Ni$_{2}$MnLi$_{6}$O$_{6}$ (C2/c, no. 15); PBE+U; total magnetic moment per atom 0.00 Bohr magnetons per atom
MnPdNa$_{2}$F$_{7}$ (Imma, no. 74); PBE+U; total magnetic moment per atom 0.35 Bohr magnetons per atom
Cu$_{3}$NbLi$_{4}$O$_{8}$ (C2/m, no. 12); r2SCAN; total magnetic moment per atom 0.22 Bohr magnetons per atom
chromium monosilicide (F$\bar{4}$3m, no. 216); SCAN; total magnetic moment per atom 1.04 Bohr magnetons per atom
Fe$_{2}$Y (P6$_{3}$/mmc, no. 194), ferromagnetic configuration; WC; total magnetic moment per atom 0.94 Bohr magnetons per atom; vs experimental value: Fe2Y (cubic, Fd-3m): saturation moment per atom 0.967 μB (magnetization)
L12 MnPd$_{3}$ (Pm$\bar{3}$m, no. 221); PBE; total magnetic moment per atom 1.15 Bohr magnetons per atom
GaZnFe$_{6}$ (P2/m, no. 10); LDA; total magnetic moment per atom 1.70 Bohr magnetons per atom
HfFe$_{2}$O$_{4}$ (Fd$\bar{3}$m, no. 227); LDA; total magnetic moment per atom 1.14 Bohr magnetons per atom
NbWV2O8 (Cmm2), spins ferromagnetic; PBEsol; total magnetic moment per atom 0.22 Bohr magnetons per atom
NiCoFe (I4mm, no. 107); LDA; total magnetic moment per atom 1.56 Bohr magnetons per atom; vs experimental value: Fe0.3333Co0.3333Ni0.3333 (alloy, Fm-3m): saturation moment per atom 1.7 μB (5 K, SQUID magnetometry)
Ge$_{2}$VSbS$_{5}$ (P3m1, no. 156); LDA; total magnetic moment per atom 0.22 Bohr magnetons per atom
VAgCs$_{2}$O$_{4}$ (Cmc2$_{1}$, no. 36); PBE+U; total magnetic moment per atom 0.00 Bohr magnetons per atom
MoCo (Pm$\bar{3}$m, no. 221); PBEsol (remark: not the ground state); total magnetic moment per atom 0.94 Bohr magnetons per atom
Cr$_{2}$Ba$_{2}$O$_{5}$ (Pbam, no. 55); PBE+U; total magnetic moment per atom 0.00 Bohr magnetons per atom
B2 FeCo; PBE; total magnetic moment per atom 2.26 Bohr magnetons per atom; vs experimental value: saturation moment per atom 2.35 μB (CsCl type (B2), atomically ordered)
Hf2CrN3 (P-3m1); r²SCAN+rVV10 (remark: not the ground state); total magnetic moment per atom 0.36 Bohr magnetons per atom
MnCaSi (P4/nmm, no. 129); revPBE; total magnetic moment per atom 0.72 Bohr magnetons per atom
CoMnAs (Pnma, no. 62); PBE; total magnetic moment per atom 1.04 Bohr magnetons per atom
chromium phosphorus tetrasulfide (C2/m, no. 12); RPBE; total magnetic moment per atom 0.50 Bohr magnetons per atom
VTaN$_{2}$ (P4/mmm, no. 123); optB88-vdW; total magnetic moment per atom 0.27 Bohr magnetons per atom
Sn$_{2}$Sr$_{3}$Eu$_{2}$P$_{6}$ (Pbam, no. 55); PBE+U; total magnetic moment per atom 1.08 Bohr magnetons per atom
Hf4VCr2N7 (C2/m); PBEsol (remark: doubtful); total magnetic moment per atom 0.48 Bohr magnetons per atom
LaCo5Ga (P63/mmc); PBE; total magnetic moment per atom 0.86 Bohr magnetons per atom
Pt$_{6}$TiSi$_{6}$ (P6/mmm, no. 191), 10 GPa; PBE; total magnetic moment per atom 0.00 Bohr magnetons per atom